First-principles data

According to r2SCAN+rVV10, L10 PtHg has a volume of 17.3 Å³/atom. Experimentally, it has a volume of 16.88 Å³/atom (diffraction).
At the PBEsol level, a neutral Zn monovacancy (3-fold site) in orthorhombic Sr3Pt4Zn4 in Immm (33-atom cell, chemical potentials of the pure elements) shows a formation energy of 1.37 eV.
According to LDA, a two-dimensional structure of monoclinic AgCrO3F in C2/m (1-layer) has a hole mass (harmonic mean over directions) of 2.676 m_e.
At the r2SCAN+D3(BJ) level, a (100)-oriented surface of tetragonal Ba2Y2Ge2O in I4/mmm (4.6-Å-thick slab) shows an electron affinity of 1.90 eV.
At the HSE06 level, orthorhombic ordered Ni3Sn0.5Ge0.5Se4 in Imm2 (remark: doubtful: it includes the strain energy of another functional's geometry) shows an energy of mixing from Ni3GeSe4 and Ni3SnSe4 in the Amm2 structure of 0.973 meV/atom.
At the HISS level, a (100)-oriented surface of orthorhombic Ca2Pd2Cu in Immm (6.4-Å-thick slab) shows a work function of 3.27 eV.
According to PBEsol, a thin (100)-oriented layer of Fr4OCl2 (ca. 14 Å thick, in the ordered crystal's own setting, outermost Fr sites occupied by Cs) has a mean distance to the nearest neighbour of 3.018 Å, a height between the outermost atoms of 11.77 Å and a distance from a replaced site to the nearest atom of the rest of the film of 2.909 Å.
At the PBEsol level, monoclinic ordered Ba0.5Sr0.5LiBiTe3 in Pm shows a formation energy of -0.90 eV/atom.
According to HSE06, a (11-20)-oriented surface of rhombohedral CaScSe2 in R-3m (7.9-Å-thick slab) has a work function of 2.56 eV.
At the BEEF-vdW level, a substitutional Te impurity at the Se site (4-fold site) in tetragonal Rh4InSe8 in I-4m2 (sublattice concentration 1/16) (remark: doubtful: it includes the strain energy of another functional's geometry) shows a substitution energy of 0.27 eV.
At the HISS level, Mg4PdBi in C2/c shows a density of states within about 0.4 eV of the Fermi level of 0.271 states/eV per atom.
According to PBEsol, tetragonal Ti4Ga5Sn in P4/m has a bulk modulus of 116 GPa.
According to HISS+SOC, a (010)-oriented surface of orthorhombic Pb2CdSeTe2 in Imm2 (6.2-Å-thick slab) (remark: doubtful: this k-mesh is coarse for a metal) has an ionization potential of 4.86 eV.
At the HSE06+D3 level, a sheet of RhTeBr in C2/m (2 layers) shows an ionization potential of 5.93 eV.
At the PBEsol level, a substitutional Sn impurity at the As site (site 2 of 2) in tetragonal ordered InAs0.75Sb0.25 in P-4m2 (sublattice concentration 1/12) shows a substitution energy of 1.10 eV.
According to MACE-MPA-0 (machine-learned potential), orthorhombic Ca3Nb3Ir6AlZn2 in F222 has a formation energy of -0.48 eV/atom.